HSE06 run on GeO2 in Pnma finished: volume = 9.6 Å³/atom [observed: GeO2 (P42/mnm): volume 9.21 Å³/atom (diffraction)]
r²SCAN+rVV10 run on RhVS3 in P3 finished: ρ_calc = 5.01 g/cm³, energy relative to the most stable decomposition products = 39 meV atom⁻¹, cohesive energy = 4.91 eV atom⁻¹, DOS at E_F = 0.36 per eV per atom
r²SCAN+U run on CsFeO2 in P2_1 finished: ρ_calc = 4.51 g/cm³, energy relative to the most stable decomposition products = 62 meV atom⁻¹
r2SCAN run on Fe6SnSb in P-6m2 finished: ρ_calc = 8.40 g/cm³, energy relative to the most stable decomposition products = 75 meV atom⁻¹, cohesive energy = 4.15 eV atom⁻¹, DOS at E_F = 0.59 per eV per atom
r2SCAN run on AlF3 in Pnma finished: formation energy = -3.60 eV atom⁻¹ [observed: AlF3 (R-3c): formation enthalpy -1488 kJ/mol (298 K)]
r2SCAN run on Pt2GaB2 in P2_1 finished: formation energy = -0.28 eV atom⁻¹
r²SCAN+U+rVV10 run on Bi2CoSnO6 in C2/c finished: volume = 13.1 Å³/atom
r2SCAN run on Mn4Cu in I4/mmm, (107) facet finished: work function φ = 4.13 eV
r²SCAN+rVV10 run on BiNb2O7 in P2_1/c finished: magnetic moment per atom = 0.00 μ_B/atom
HSE06 run on Ba2Fe2O5 in Cmcm finished: computed energy gap = 4.43 eV
r²SCAN+rVV10 run on Rb3SeS2 in P-62m finished: G = 8 GPa, elastic modulus = 21 GPa
r2SCAN run on Ir2WO6 in P42/mnm, (210) surface finished: surface energy = 1.70 J m-2